Computed values

compound, space group, experiment, functional, result
AlFe₃YSi, P6₃/mmc, -, MACE-MPA-0 (machine-learned potential), elastic constant C44 91.20 GPa
wurtzite InN, -, "bulk modulus 125.5 GPa (powder, x-ray diffraction in a diamond-anvil cell)", PET-OMAD-S+D3(BJ) (machine-learned potential), bulk elastic modulus 139 GPa
Ni₂MnSi, P4/mmm, -, PBEsol, DOS spin polarization near E_F -31.05 %; maximum site-projected spin moment 3.439 μ_B; energy per atom referenced to the Fm3̄m atomic arrangement 108.8 meV per atom
CoIr2Si6, P-3m1, -, MACE-MPA-0 (machine-learned potential), bulk elastic modulus 176 GPa